{"compound": "rutile HfO2", "method": "DFT-PBEsol", "V/N [Å³ per atom]": 12.5, "observed": "HfO2 (P21/c): volume = 11.53 Å³/atom (diffraction)"}
{"compound": "In6PSb5", "space_group": "C222", "method": "DFT-PBEsol", "V/N [Å³ per atom]": 32.9}